DFT results

At the vdW-DF2 level, tetragonal Li4NH in I41/a, No. 88 shows a volume of 10.2 Å³/atom. Experiment gives it a volume of 9.79 Å³/atom (293 K, diffraction).